With vdW-DF2, we obtain for CH8N4O4S (#2) (remark: doubtful: it includes the strain energy of another functional's geometry) a formation enthalpy of -0.53 eV/atom. With PET-OMat-S (machine-learned potential), we obtain for Zr2TaSb (#123) an elastic constant C44 of 50.63 GPa, a Hill-averaged Poisson ratio of 0.317, a longitudinal wave speed c_L in a polycrystal of 4.469 km s⁻¹, a S-wave velocity of the polycrystalline material of 2.312 km s⁻¹ and a Debye characteristic temperature from elastic data of 278.6 K. Calculations on AgNi8CuSn2 (P3m1) with mBEEF yield a N(E) within ~0.4 eV of E_F of 0.999 states/eV per atom. Calculations on Sm2Ir3PdSi4 (P-4m2) with SevenNet-0 (machine-learned potential) yield a mean atomic volume of 17.4 A^3/atom. With SevenNet-0 (machine-learned potential), we obtain for Ca3RuFe2O9 (#123) an elastic constant C44 of 22.77 GPa, a Hill-averaged Poisson ratio of 0.361, a longitudinal wave speed c_L in a polycrystal of 6.500 km s⁻¹, a S-wave velocity of the polycrystalline material of 3.033 km s⁻¹ and a Debye characteristic temperature from elastic data of 447.2 K. With GW (G₀W₀@HSE06), we obtain for InGaB2As4 (#1) (biaxially strained by +1.5% in the (001) plane, cell otherwise fixed) a calculated band-gap energy of 0.71 eV. Calculations on BeHg3TeS3 (#38) with PET-OMAD-S+D3(BJ) (machine-learned potential) yield a mean atomic volume of 23.4 A^3/atom. With PBEsol, we obtain for AsAl3N3Sb (#8) (constrained to the InAl3N3Sb lattice) a N(E) within ~0.2 eV of E_F of 0.140 states/eV per atom. With PBE, we obtain for Ba6Mg15Mn8 (#225) a lattice constant a of 14.62 Å. With r2SCAN+D4, we obtain for C11H17NSe3 (#1) (remark: doubtful: the cell isn't fully relaxed) a conduction-band effective mass of 3.98 m_e. With r2SCAN, we obtain for Sn4SSe2Te (#119) a density of 5.875 g/cc, an average nearest-neighbor distance of 2.958 Å, a lattice constant a of 6.080 Å, a unit-cell parameter c of 12.12 Å and a mean distance d_avg of the 6 nearest atoms from the Sn site of 3.038 Å. With rev-vdW-DF2, we obtain for HfNAt (#59) a mean atomic volume of 24.8 A^3/atom. With SCAN, we obtain for Sr6AsP2At3 (C2/m) (+2% uniaxial strain along [100]) a calculated band-gap energy of 1.93 eV. With r2SCAN, we obtain for Ta2SnO6 (#12) a lattice constant a of 10.02 Å, a unit-cell edge length b of 3.853 Å, a unit-cell parameter c of 7.477 Å, a density of 7.320 g/cc, an average nearest-neighbor distance of 1.949 Å and a conventional unit-cell parameter β of 114.9 deg. Calculations on K4Pt2Te3Se (#8) (-0.8% (100) biaxial strain) with AM05 yield a m_h* (harmonic average over directions) of 1.466 m_e. With PBEsol+SOC, we obtain for Mn2Ti2CSi2 (I4/mmm) (on the lattice of Mn2Zr2CSi2) a magnetization M of 0.34 μB/atom. With LDA, we obtain for HfIr3 (Pm-3m) a bulk modulus B_0 of 324 GPa. Experiment gives HfIr3 (Pm-3m) a bulk modulus of 297.9 GPa (sound velocity). With HSE06, we obtain for CoPd2Zn (#99) (+0.75% (001) biaxial strain) a magnetization M of 0.60 μB/atom. With PBEsol, we obtain for SrCuO2 (#65) (remark: without LO-TO splitting) an ω_max(Γ) of 529 cm⁻¹. When SrCuO2 (Cmcm) is measured, the highest zone-centre phonon is 580 cm⁻¹ (single crystal, polarized far-infrared reflectivity fit). With SevenNet-l3i5 (machine-learned potential), we obtain for Ru6Pt6CuNi3 (#42) a mean atomic volume of 13.9 A^3/atom. Calculations on BeHgSnSe4 (#82) with MN15-L yield a conduction-band effective mass of 0.16 m_e. Calculations on Tl3GaAlSb5 (Imm2) (+0.8% biaxial strain in the (010) plane) with PET-OMat-S (machine-learned potential) yield a strain energy E_s of 0.907 meV atom⁻¹ and an average in-plane normal stress (+ tensile, − compressive) of 0.524 GPa. With PBEsol, we obtain for strontium stannate (#74) (biaxially strained by +2% in the (100) plane, cell otherwise fixed) (remark: doubtful) a m_h* (harmonic average over directions) of 1.698 m_e. Calculations on ZrTi2NiSi4 (Pm) (-1.2% biaxial strain in the (001) plane) with PBEsol yield a mean atomic volume of 15.0 A^3/atom.